DFT results

When Sn (I4/mmm) is measured, the volume is 29.51 Å³/atom (diffraction). According to DFT-r2SCAN, bct tin in I4/mmm, #139 has a volume of 27.1 Å³ per atom.
At the DFT-PBEsol level, TaWN in P4/nmm, #129 shows a volume of 12.3 Å³ per atom.
According to DFT-r2SCAN, L12 Ni3Ge in Pm-3m, #221 has a volume of 11.0 Å³ per atom.
At the DFT-PBEsol level, MoSi2-type Au2Al shows a volume of 16.1 Å³ per atom.
When TiGe2 (Fddd) is measured, the volume is 15.97 Å³/atom (diffraction). According to DFT-PBEsol, TiSi2-type titanium digermanide has a volume of 15.5 Å³ per atom.
According to PET-OMat-S (machine-learned potential), HfZrAg2Sn4 in P4mm, #99 has a volume of 21.8 Å³ per atom.
At the PET-MAD-S 1.6+D3(BJ) (machine-learned potential) level, Rb2Al2BiAsH2 in Pm, #6 (1:1 superlattice) shows a volume of 25.5 Å³ per atom.
As measured, Na2SiO3 (Cmc21) has a volume of 12.58 Å³/atom (diffraction). At the r2SCAN+rVV10 level, sodium metasilicate in Cmc2_1, #36 shows a volume of 12.5 Å³ per atom.
At the EAM (force field) level, Ti2Pt in I4/mmm, #139 shows a volume of 16.9 Å³ per atom.
In the lab, AgC2N3 (Pnma) shows a volume of 14.53 Å³/atom (diffraction). According to HSE06+D3, silver dicyanamide in Cmcm, #63 (remark: doubtful: two programs disagree under rev-vdW-DF2) has a volume of 15.4 Å³ per atom.
Measurements on SnSe2 (P-3m1) find a volume of 25.73 Å³/atom (diffraction). According to DFT (LDA), 1T-tin(IV) selenide has a volume of 24.6 Å³ per atom.
According to DFT-PBEsol, CuCNSe in P6_3mc, #186 has a volume of 19.2 Å³ per atom.